First-principles data

compound  symmetry  theory  remark  net moment [μB per atom]  experiment
anti-Th3P4-type Gd4Bi3  -  r2SCAN+rVV10  -  4.43  -
CsWCl4  Cmcm  r2SCAN+U+rVV10  -  0.00  -
Hf3WN  Cmcm  r2SCAN+rVV10  -  0.00  -
SbCN3  R-3c  PBE0  -  0.00  -
TaCo3Ir  Cmmm  r2SCAN meta-GGA  -  0.79  -
NbCo2Pt  I4/mmm  r2SCAN meta-GGA  -  0.00  -
hexasodium disilicate (Na6Si2O7)  C2  r2SCAN meta-GGA  -  0.00  -
RhO2H  Pnnm  PBE+D3  -  0.00  -
KFe2S3  Cmcm  r2SCAN meta-GGA  -  1.50  -
Y3Sc2Al5B20  Cmmm  r2SCAN meta-GGA  -  0.00  -
Li2AgB2  P-6m2  r2SCAN meta-GGA  -  0.00  -
trivanadium heptaoxide (V3O7)  C2  r2SCAN meta-GGA  the magnetic order is undecided  0.10  -
LiWN2  R3m  r2SCAN meta-GGA  the magnetic order is undecided  0.12  -
double perovskite yttrium nickel manganite  -  r2SCAN meta-GGA  -  0.50  saturation moment per atom = 0.497 μB (polycrystal, 5 K, magnetization up to 5 T)
Rb3TlY2O6  C2/m  r2SCAN meta-GGA  -  0.00  -
NbSiSe4Br4  P-1  r2SCAN meta-GGA  -  0.00  -
YNi4Au  F-43m  r2SCAN meta-GGA  -  0.23  -
RbCuSb2Se4  Cmcm  r2SCAN+rVV10  -  0.00  -
Co3O2(BO3)  P2/m  r2SCAN+U  -  0.89  -
TaNiP2  Pnma  r2SCAN meta-GGA  -  0.00  -
Na2MgSc2S5  R3m  r2SCAN+rVV10  -  0.00  -
caesium iodide (CsI)  P63/mmc  r2SCAN meta-GGA  -  0.00  -
Li6SiS4I2  P1  r2SCAN meta-GGA  -  0.00  -
VW2C3  R-3m  r2SCAN meta-GGA  -  0.00  -
SrLaMnO4  Cmmm  r2SCAN+U+rVV10  the magnetic order is undecided  0.57  -
phosphoryl nitride (PON)  P32  r2SCAN meta-GGA  -  0.00  -
RbFe2Cl2F5  Cmcm  r2SCAN+rVV10  -  0.00  -
LiLaSi  I41md  r2SCAN meta-GGA  -  0.00  -
Tl3LuNb2O8  P-3m1  r2SCAN+rVV10  -  0.00  -
Mo2CrB2  P4/mbm  DFT (PBEsol)  -  0.00  -
AcNiF7  P21  r2SCAN meta-GGA  -  0.00  -
CoSi2O5  Pc  r2SCAN+U  the magnetic order is undecided  0.00  -